Simulation summary

crystal & symmetry & case & method & remark & result & experimental value \\
\hline
Li2SrTaNbO7 & I4mm & 1 + 1 superlattice & DFT-PBEsol & - & electron band mass 0.42 mₑ & - \\
trigonal TiHfSe2Te2 & P3m1 & - & r²SCAN+D3(BJ) & doubtful & density of states N(E) averaged over approximately EF ± 0.4 eV 0.242 states/eV per atom & - \\
SbGaSe2S & - & isolated sheet, two layers, parallel, Se over Se & DFT (LDA) & - & computed smallest direct gap 0.939 eV & - \\
tetragonal GaAlN2 & P-4m2 & 3 + 3 superlattice & DFT-r2SCAN & - & direction-averaged hole mass mh (harmonic mean) 0.651 mₑ & - \\
Bi2Se2Te & - & sheet, two layers, parallel, Se over Te & SevenNet-l3i5+D3(BJ) (machine-learned potential) & - & binding energy per unit area between the two layers 0.401 J/m² & - \\
LaLuY2O6 & P3m1 & 2 + 2 superlattice & HSE06@PBE & - & computed VBM–CBM gap 5.56 eV & - \\
tin disulfide & - & isolated sheet, two layers, parallel, S over Sn & r²SCAN+rVV10 & - & electron affinity χ 5.41 eV & - \\
triclinic Sr2SeSO6 & P-1 & 2 + 2 superlattice & DFT-PBEsol & - & atomic volume 14.5 Å³ per atom & - \\
trigonal HgTlPt2Mg2Si2 & P3m1 & 1 + 1 superlattice & PET-OMAD-S (machine-learned potential) & - & atomic volume 19.7 Å³ per atom & - \\
monoclinic Mg6SSe5 & Cm & - & DFT (LDA) & - & direction-averaged hole mass mh (harmonic mean) 0.607 mₑ & - \\
orthorhombic Ni2Pd2Co2FeMn & Pmmm & 1 + 1 superlattice & DFT-PBEsol & - & calculated density 9.758 g/cm^3; mean nearest-neighbour distance 2.538 Å; cell parameter a 3.579 Å; cell length b 3.601 Å; c-axis length 7.380 Å; mean nearest-neighbour (NN) distance of iron for a coordination number of 12 2.550 Å & - \\
monoclinic K4Cl2IBr & P2/m & 1 + 1 superlattice & PBEsol+D3(BJ) & - & formation enthalpy -2.01 eV atom⁻¹ & - \\
InGaTe2 & - & sheet, two layers, turned 180°, Te over In & HSE06@PBE & - & computed VBM–CBM gap 1.27 eV & - \\
NaLiNb2O6 & R3 & 1 + 1 superlattice & DFT-PBE & - & atomic volume 11.7 Å³ per atom & - \\
WMoSe4 & P-6m2 & - & GW (G0W0@PBE) & doubtful & computed VBM–CBM gap 1.13 eV & Mo0.5W0.5Se2 (monolayer, P63/mmc): optical gap = 1.57 eV (monolayer, 300 K, photoluminescence) \\
tetragonal Mo4Nb2WNi & P4/mmm & 1 + 1 superlattice & DFT-PBE & - & atomic volume 15.9 Å³ per atom & - \\
InAuSe2 & - & isolated sheet, two layers, turned 180°, Au over Au & PBE+D3(BJ) & - & computed VBM–CBM gap 0.00 eV & - \\
trigonal TiNbN2 & P-3m1 & - & PW91 & - & density of states N(E) averaged over approximately EF ± 0.4 eV 0.623 states/eV per atom & - \\
hexagonal tungsten sulfoselenide & P-6m2 & 2 + 2 superlattice & optB88-vdW & - & computed VBM–CBM gap 0.71 eV & WSeS (P3m1): optical gap = 1.89 eV (film, 1 layer, 4 K, reflectance contrast and photoluminescence) \\
trigonal Ni2Mn2SeSTe2 & P3m1 & 2 + 2 superlattice & SevenNet-l3i5 (machine-learned potential) & - & formation enthalpy -0.17 eV atom⁻¹ & - \\
ferroelectric lithium tantalate & - & - & DFT-PBE & - & atomic volume 10.8 Å³ per atom & volume = 10.56 Å³/atom (diffraction) \\
FeBr2 & - & sheet, two layers, turned 180°, Br over a deeper Br & DFT-PBEsol & - & computed VBM–CBM gap 0.00 eV & - \\
Pb2CGe & R3m & - & DFT-PBEsol & - & atomic volume 24.6 Å³ per atom & - \\
tetragonal Fe2CaSrO4 & P4/mmm & 2 + 2 superlattice & DFT-r2SCAN & - & net magnetization 0.86 μB/atom & - \\